Simulation summary

LiAlSe2 (I-42d, #122) by HSE06 hybrid DFT => computed smallest direct gap 3.967 eV; vs measured: LiAlSe2 (Pna21): band gap 3.6 eV (powder, optical band gap)
Mg2Cd2STe3 (Cm, #8), at 1.5 GPa by HSE06 hybrid DFT => computed smallest direct gap 2.146 eV
K2RbYI6 (R3, #146) by DFT-LDA => computed smallest direct gap 3.491 eV
In2GaAlP4 (Pmm2, #25) by DFT-LDA => computed smallest direct gap 1.148 eV
BSb (P42/mnm, #136) by HLE16 => computed smallest direct gap 1.230 eV
MgZn5Te6 (P3m1, #156) by DD-PBE0+SOC => computed smallest direct gap 1.866 eV
Y2ScGaN4 (Pmmm, #47) by HSE06 hybrid DFT => computed smallest direct gap 1.546 eV
BeZnTe2 (I-42d, #122) by evGW@r2SCAN => computed smallest direct gap 3.086 eV
Mg3AlGaSe6 (R3m) by r2SCAN50+SOC => computed smallest direct gap 2.320 eV
CsZnBiBr6 (P312, #149) by DFT-LDA => computed smallest direct gap 3.411 eV
Cs3PS3 (R3m, #160), +0.75% uniaxial strain along [1-100] by HSE06 hybrid DFT => computed smallest direct gap 3.477 eV, energy relative to the unstrained cell 0.025 meV/atom, uniaxial stress, positive in tension 0.067 GPa
KTaO3 (Cmmm, #65) by mBJ => computed smallest direct gap 4.318 eV; vs measured: KTaO3 (Pm-3m): smallest direct gap 4.35 eV (single crystal, spectroscopic ellipsometry)
ordered Mg0.5Zn0.5Se (P-4m2, #115), at 2 GPa by HSE06 hybrid DFT => computed smallest direct gap 3.028 eV
Na2TiTeO6 (R3, #146), -1.6% biaxial strain in the (0001) plane by GLLB-SC => computed smallest direct gap 5.374 eV
bromellite (BeO), +2% biaxial strain in the (10-10) plane, other dimensions held by MS-B86bl => computed smallest direct gap 7.468 eV; vs measured: unstrained BeO (P63mc): band gap 10.6 eV
NaMg2AlSe4 (I-42m, #121), on the lattice of NaMg2AlS4 by HSE12s => computed smallest direct gap 4.002 eV